DFT-PBE gives SnPS3 [P21/c] a volume of 24.3 Å³ per atom. As measured, SnPS3 (P21/c) has a volume of 22.66 Å³/atom (diffraction). DFT-PBEsol predicts that HfSiO4 [I-4m2] (remark: doubtful) has a hole mass (harmonic mean over directions) of 5.124 m_e.